Simulation summary

With HSE06, we obtain for CaO2Sr [I4_1/amd, No. 141] an electronic dielectric constant of 3.36, a refr. index of 1.83, a birefringence magnitude of 0.000, a reflectance R (hν < Eg) of 0.086 and an αe of 6.52 Å³ per formula unit.
With HSE06, we obtain for fresnoite-type Na2O8P2V an electronic dielectric constant of 2.53, a refr. index of 1.59, a birefringence magnitude of 0.060, a reflectance R (hν < Eg) of 0.052 and an αe of 13.4 Å³ per formula unit.
With r2SCAN, we obtain for Ba2Ga2O5 [Imma, No. 74] (remark: has imaginary modes) an electronic dielectric constant of 4.25, a refr. index of 2.06, a birefringence magnitude of 0.038, a reflectance R (hν < Eg) of 0.120, an αe of 16.1 Å³ per formula unit and a highest infrared-active longitudinal optical mode frequency of 874 cm⁻¹.
With HSE06, we obtain for O15Pb5Ti2Zr3 [Cmm2, No. 35] an electronic dielectric constant of 5.38, a refr. index of 2.32, a birefringence magnitude of 0.051, a reflectance R (hν < Eg) of 0.158 and an αe of 49.4 Å³ per formula unit. Experimentally, PbZr0.6Ti0.4O3 (alloy, R3m) has a refractive index of 2.45 (film, at 800 nm, ellipsometry).
With HSE06, we obtain for Li2Mn2NiO6 [Cmce, No. 64] an electronic dielectric constant of 4.82, a refr. index of 2.19, a birefringence magnitude of 0.671, a reflectance R (hν < Eg) of 0.140 and an αe of 14.5 Å³ per formula unit.
With r2SCAN, we obtain for CsGaO10P2U [P-1, No. 2] an electronic dielectric constant of 2.60, a phonon contribution to the static permittivity of 3.83, a refr. index of 1.61, a birefringence magnitude of 0.101, a reflectance R (hν < Eg) of 0.055 and an αe of 21.7 Å³ per formula unit.
With r2SCAN, we obtain for Ga7S10 [R32, No. 155] an electronic dielectric constant of 5.23, a phonon contribution to the static permittivity of 3.30, a refr. index of 2.29, a birefringence magnitude of 0.100, a reflectance R (hν < Eg) of 0.153 and an αe of 53.8 Å³ per formula unit.
Calculations on CaO8SnV2 [C2/m, No. 12] with HSE06 yield an electronic dielectric constant of 3.40, a refr. index of 1.84, a birefringence magnitude of 0.067, a reflectance R (hν < Eg) of 0.088 and an αe of 18.0 Å³ per formula unit.
Calculations on Ba2Cu2F2SeTe [P4mm, No. 99] with r2SCAN (remark: has imaginary modes) yield an electronic dielectric constant of 5.79, a refr. index of 2.41, a birefringence magnitude of 0.434, a reflectance R (hν < Eg) of 0.170, an αe of 25.5 Å³ per formula unit and a highest infrared-active longitudinal optical mode frequency of 341 cm⁻¹.
Calculations on orthorhombic Ba2SiO4 [Pnma] with r2SCAN yield an electronic dielectric constant of 3.35, a phonon contribution to the static permittivity of 12.6, a refr. index of 1.83, a birefringence magnitude of 0.029, a reflectance R (hν < Eg) of 0.086 and an αe of 11.7 Å³ per formula unit. As measured, it has a refractive index of 1.83 (at 589 nm, greatest principal value).
With r2SCAN, we obtain for β-B4O7Sn an electronic dielectric constant of 3.75, a phonon contribution to the static permittivity of 15.2, a refr. index of 1.94, a birefringence magnitude of 0.026, a reflectance R (hν < Eg) of 0.102 and an αe of 11.7 Å³ per formula unit.
Calculations on F3FeNa [Cmcm, No. 63] with HSE06 yield an electronic dielectric constant of 2.17, a refr. index of 1.47, a birefringence magnitude of 0.041, a reflectance R (hν < Eg) of 0.037 and an αe of 3.93 Å³ per formula unit.
With HSE06, we obtain for Ag2AlCoF7 [P-1, No. 2] an electronic dielectric constant of 2.41, a refr. index of 1.55, a birefringence magnitude of 0.007, a reflectance R (hν < Eg) of 0.047 and an αe of 10.6 Å³ per formula unit.
Calculations on rhombohedral CdO3Ti with r2SCAN yield an electronic dielectric constant of 5.18, a phonon contribution to the static permittivity of 15.4, a refr. index of 2.28, a birefringence magnitude of 0.164, a reflectance R (hν < Eg) of 0.152 and an αe of 8.21 Å³ per formula unit.
Calculations on O6TeW [R-3, No. 148] with r2SCAN yield an electronic dielectric constant of 5.32, a phonon contribution to the static permittivity of 29.1, a refr. index of 2.31, a birefringence magnitude of 0.059, a reflectance R (hν < Eg) of 0.156 and an αe of 13.7 Å³ per formula unit.
With HSE06, we obtain for NO3PSr2 [Pnma, No. 62] an electronic dielectric constant of 3.24, a refr. index of 1.80, a birefringence magnitude of 0.029, a reflectance R (hν < Eg) of 0.082 and an αe of 9.96 Å³ per formula unit.
With r2SCAN, we obtain for zircon-type AsHoO4 an electronic dielectric constant of 3.36, a phonon contribution to the static permittivity of 5.86, a refr. index of 1.83, a birefringence magnitude of 0.115, a reflectance R (hν < Eg) of 0.086 and an αe of 8.12 Å³ per formula unit.
With HSE06, we obtain for BaTa2N4 [Cc] an electronic dielectric constant of 4.92, a refr. index of 2.22, a birefringence magnitude of 0.139, a reflectance R (hν < Eg) of 0.143 and an αe of 18.3 Å³ per formula unit.
With r2SCAN and HSE06, we obtain for CuF7Sb [Imma, No. 74] an electronic dielectric constant of 1.97, a phonon contribution to the static permittivity of 2.26, a refr. index of 1.40, a birefringence magnitude of 0.045, a reflectance R (hν < Eg) of 0.028 and an αe of 8.23 Å³ per formula unit.
Calculations on AsCa3Cl3 [Pm-3m, No. 221] with HSE06 yield an electronic dielectric constant of 3.94, a refr. index of 1.99, a birefringence magnitude of 0.000, a reflectance R (hν < Eg) of 0.109 and an αe of 22.1 Å³ per formula unit.
With r2SCAN and HSE06, we obtain for Ba2CuIrO6 [I4/m] an electronic dielectric constant of 6.05, a phonon contribution to the static permittivity of 19.1, a refr. index of 2.46, a birefringence magnitude of 0.219, a reflectance R (hν < Eg) of 0.178 and an αe of 19.9 Å³ per formula unit.
Calculations on CaF2 [Pnma, No. 62] with r2SCAN yield an electronic dielectric constant of 2.33, a phonon contribution to the static permittivity of 8.29, a refr. index of 1.53, a birefringence magnitude of 0.004, a reflectance R (hν < Eg) of 0.043 and an αe of 2.70 Å³ per formula unit. Experimentally, CaF2 (Fm-3m) has a size of the birefringence of 0.0025 (evaporated film, from columnar microstructure, optic axis normal to film). Experimentally, CaF2 (fluorite, Fm-3m) has an electronic permittivity of 2.05 (300 K, FT-IR reflectivity and transmittance with Lorentz fit). Experimentally, CaF2 (phase not stated) has a refractive index of 1.434 (bulk value).
With HSE06, we obtain for H4NaO8PS [P2_1, No. 4] an electronic dielectric constant of 2.24, a refr. index of 1.50, a birefringence magnitude of 0.047, a reflectance R (hν < Eg) of 0.040 and an αe of 10.7 Å³ per formula unit.
Calculations on FeInF6 [P-31c] with HSE06 yield an electronic dielectric constant of 2.38, a refr. index of 1.54, a birefringence magnitude of 0.032, a reflectance R (hν < Eg) of 0.046 and an αe of 7.89 Å³ per formula unit.
With HSE06, we obtain for CO5Sr3 [I4/mcm, No. 140] an electronic dielectric constant of 3.23, a refr. index of 1.80, a birefringence magnitude of 0.006, a reflectance R (hν < Eg) of 0.081 and an αe of 11.8 Å³ per formula unit.
Calculations on pyrochlore O7Ru2Tm2 with PBEsol+U yield an electronic dielectric constant of 7.14, a phonon contribution to the static permittivity of 12.9, a refr. index of 2.67, a birefringence magnitude of 0.000, a reflectance R (hν < Eg) of 0.207 and an αe of 20.2 Å³ per formula unit.
With HSE06, we obtain for CsNbB2O6 [Pmn21] an electronic dielectric constant of 3.09, a refr. index of 1.76, a birefringence magnitude of 0.066, a reflectance R (hν < Eg) of 0.076 and an αe of 14.5 Å³ per formula unit.
Calculations on Bi4La2O9 [P-3c1, No. 165] with HSE06 yield an electronic dielectric constant of 5.17, a refr. index of 2.27, a birefringence magnitude of 0.037, a reflectance R (hν < Eg) of 0.151 and an αe of 34.9 Å³ per formula unit.
Calculations on Ba7O24SrTi8 [I4mm, No. 107] with r2SCAN (remark: has imaginary modes) yield an electronic dielectric constant of 5.46, a refr. index of 2.34, a birefringence magnitude of 0.142, a reflectance R (hν < Eg) of 0.161, an αe of 73.4 Å³ per formula unit and a highest infrared-active longitudinal optical mode frequency of 770 cm⁻¹.
Calculations on C18H20CuN4O6 [P-1, No. 2] with r2SCAN+rVV10 and HSE06 yield an electronic dielectric constant of 2.81, a phonon contribution to the static permittivity of 0.89, a refr. index of 1.68, a birefringence magnitude of 0.366, a reflectance R (hν < Eg) of 0.064 and an αe of 40.8 Å³ per formula unit.
With HSE06, we obtain for AgBaCuS2 [Cmme, No. 67] an electronic dielectric constant of 6.21, a refr. index of 2.49, a birefringence magnitude of 0.103, a reflectance R (hν < Eg) of 0.183 and an αe of 16.7 Å³ per formula unit.
Calculations on olivine-type Ca2GeO4 with r2SCAN yield an electronic dielectric constant of 3.01, a phonon contribution to the static permittivity of 4.82, a refr. index of 1.73, a birefringence magnitude of 0.047, a reflectance R (hν < Eg) of 0.072 and an αe of 9.67 Å³ per formula unit.